Computed values

[GGA-PBEsol] ZrTiCuIn (P4mm): product of resistivity and electron mean free path in the ab plane = 11.06 10⁻¹⁶ Ω m², product of resistivity and electron mean free path along the c direction = 25.53 10⁻¹⁶ Ω m², Poisson's ratio (Hill) = 0.325, polycrystalline longitudinal sound velocity = 4.900 km s⁻¹, isotropic aggregate VS = 2.494 km s⁻¹, θD from the mean sound velocity = 320.5 K
[r²SCAN] Ag2AsGaO4 (P-3m1): average volume per atom = 13 Å^3/atom
[DFT-LDA] In2CdF4 (I4/mmm, No. 139), (001) in-plane biaxial strain of +3.6%, no out-of-plane cell relaxation (remark: without LO-TO splitting): highest phonon wavenumber at q = 0 (without LO–TO splitting) = 363 cm^-1
[r²SCAN] CsPdO6Br (P312, No. 149): wavenumber of the lowest-lying optical phonon at the Brillouin zone centre (negative if imaginary) = 52.24 cm^-1, ⟨ε∞⟩ = 4.413, directionally averaged long-wavelength refractive index = 2.101
[HISS] AlGe2Sb (I-42d), +0.8% biaxial strain in the (001) plane: average volume per atom = 26 Å^3/atom
[GGA-PBEsol] Mn3Pt (Pm-3m), +3% biaxial strain in the (110) plane, other dimensions held (remark: doubtful): average nearest-neighbor distance = 2.540 Å, min. Mn–1NN distance = 2.540 Å, longest center-to-vertex distance in the Mn coordination polyhedron = 2.616 Å
[WC] wurtzite magnesium telluride, biaxially strained by -0.75% in the (0001) plane: E(ε) − E(0) = 0.793 meV/atom, average in-plane stress (σxx + σyy)/2 (tensile > 0) = -0.442 GPa
[PET-OMAD-S (machine-learned potential)] ZrNb3C2N2 (Pmmm, No. 47): average volume per atom = 11 Å^3/atom
[MACE-MPA-0 (machine-learned potential)] LaAgZn2Al (Imm2, No. 44): wavenumber of the lowest-lying optical phonon at the Brillouin zone centre (negative if imaginary) = 66.55 cm^-1
[GGA-PBEsol] V2O5 (Fdd2) (remark: without LO-TO splitting): highest phonon wavenumber at q = 0 (without LO–TO splitting) = 1062 cm^-1 [measured: V2O5 (Pmmn): highest zone-centre phonon 992 cm⁻¹ (Raman spectroscopy)]
[DFT-LDA] Mg3Ir2PdIn3 (P-62m, No. 189): electronic DOS in a window of about ±0.2 eV centered on the Fermi energy = 0.410 states/eV per atom
[SCAN0] Ga2NAs (P-4m2, No. 115), shear strain of +1.5% between the [110] and [001] directions: calculated direct band gap = 1.405 eV
[GGA-PBEsol] BeHg3Se2Te2 (Cmm2, No. 35): average volume per atom = 28 Å^3/atom
[r²SCAN] SrRu2GeAs (I4mm, No. 107): average volume per atom = 19 Å^3/atom
[LMBJ] brownmillerite Sr2In2O5 (Ima2): calculated band-gap energy = 2.9 eV
[GGA-PBEsol] Cd4SnSe5 (I4/mmm, No. 139), +1% [110] uniaxial strain: electronic DOS in a window of about ±0.2 eV centered on the Fermi energy = 0.188 states/eV per atom, E(ε) − E(0) = 0.555 meV/atom, uniaxial normal stress (compression negative) = 0.850 GPa